Calculated properties

* Ag2CdGeS4 (Pmn21): HSE06 calculated minimum vertical gap between the valence and conduction bands 1.76 eV [observed: Ag2CdGeS4 (Pna21): band gap = 2.32 eV (UV/vis/NIR diffuse reflectance)]
* α-magnesium silver antimonide: r2SCANh calculated minimum vertical gap between the valence and conduction bands 0.95 eV, mass density 6.29 g/cm³, decomposition energy (negative if stable) 12 meV per atom
* tetragonal Hf3SiO8 (I-42m): HSE06 calculated minimum vertical gap between the valence and conduction bands 6.56 eV, mass density 9.07 g/cm³, decomposition energy (negative if stable) 65 meV per atom
* trigonal ordered Ge0.5Si0.5O2 (P3121): HSE06 calculated minimum vertical gap between the valence and conduction bands 6.61 eV
* cubic NaAg3TiTe4 (P-43m): HSE06 calculated minimum vertical gap between the valence and conduction bands 2.02 eV, bandgap calculated with spin–orbit coupling (SOC) 1.74 eV
* rhombohedral ordered Sb2Te1.5Se1.5 (R3m): HSE06 calculated minimum vertical gap between the valence and conduction bands 0.35 eV
* Sr3Ga2O6 (R-3c): HSE06 calculated minimum vertical gap between the valence and conduction bands 4.56 eV
* cubic Hg3BeTe4 (P-43m): r2SCANh calculated minimum vertical gap between the valence and conduction bands 0.94 eV, mass density 7.39 g/cm³, decomposition energy (negative if stable) 31 meV per atom
* monoclinic ZnIn2TeS3 (P2/m): HSE06 calculated minimum vertical gap between the valence and conduction bands 1.65 eV
* tetragonal Sm2O2Te (I4/mmm): HSE06 (remark: 4f levels left out) calculated minimum vertical gap between the valence and conduction bands 2.96 eV, bandgap calculated with spin–orbit coupling (SOC) 2.01 eV
* orthorhombic Ba2Nb2TeO10 (Pbca): HSE06 calculated minimum vertical gap between the valence and conduction bands 5.02 eV
* ilmenite-type ZnTiO3 (R-3): optB86b-vdW calculated minimum vertical gap between the valence and conduction bands 3.09 eV [observed: band gap = 3.1 eV]
* hexagonal Ga4GeC4 (P63mc): HSE06 calculated minimum vertical gap between the valence and conduction bands 2.35 eV, bandgap calculated with spin–orbit coupling (SOC) 1.50 eV
* cubic BiIrSe (P213): HSE06 calculated minimum vertical gap between the valence and conduction bands 1.61 eV
* Zn8ScO5(BO3)2(OH)3 (C2), no spin: r2SCANh calculated minimum vertical gap between the valence and conduction bands 3.75 eV, mass density 3.91 g/cm³
* triclinic calcium metaplumbate (CaPbO3) (P-1): HSE06 calculated minimum vertical gap between the valence and conduction bands 1.60 eV, bandgap calculated with spin–orbit coupling (SOC) 1.61 eV